Calculated properties

Formula; Symmetry; Case; measured; Theory; Remark; Result
zirconium nitride Zr3N4; C2/m, No. 12; -; Zr3N4 (Pnma): Young's modulus 171.5 GPa (film, mean of five paired hardness and modulus readings); DFT-r2SCAN; -; "shear modulus (Hill average) 115.3 GPa; Young's modulus (Hill average) 288.6 GPa; Poisson's ratio (Hill average) 0.252; longitudinal speed of sound in a polycrystal 7.774 km/s; transverse speed of sound in a polycrystal 4.478 km/s"
Hf3TiCN3; Pm-3m; -; -; SevenNet-l3i5 (machine-learned potential); -; "shear modulus (Hill average) 144.9 GPa; Young's modulus (Hill average) 369.7 GPa; elastic constant C11 524.6 GPa; elastic constant C12 149.1 GPa; elastic constant C44 121.8 GPa; Poisson's ratio (Hill average) 0.275"
yttrium scandium oxide Y3ScO; Pm-3m, No. 221; -; -; DFT-r2SCAN; -; volume 23.2 Å³ per atom
Pb2Sn2SeTe3; R3m, No. 160; -0.5% equibiaxial strain in (0001); -; DFT-HSE06; -; "computed smallest direct gap 0.668 eV; energy relative to the unstrained cell 0.334 meV/atom; mean in-plane stress, positive in tension -0.337 GPa"
nickel silicide NiSi2; Fm-3m, No. 225; -1% equibiaxial strain in (001); -; DFT-HSE06; -; "density of states within about 0.2 eV of the Fermi level 0.236 states/eV per atom; mean Fermi velocity 7.533 10⁵ m/s; energy relative to the unstrained cell 1.179 meV/atom; mean in-plane stress, positive in tension -1.476 GPa"
Ba-Hg-Ga compound Ba2Hg3Ga; Pmm2, No. 25; -; -; AM05; -; volume 27.3 Å³ per atom
indium gallium nitride InGa3N4; R3m, No. 160; -; -; DFT-PBEsol; without LO-TO splitting; highest zone-center phonon frequency 709 cm⁻¹
MgScCuZn; F-43m; -; -; vdW-DF3-opt1; -; volume 16.2 Å³ per atom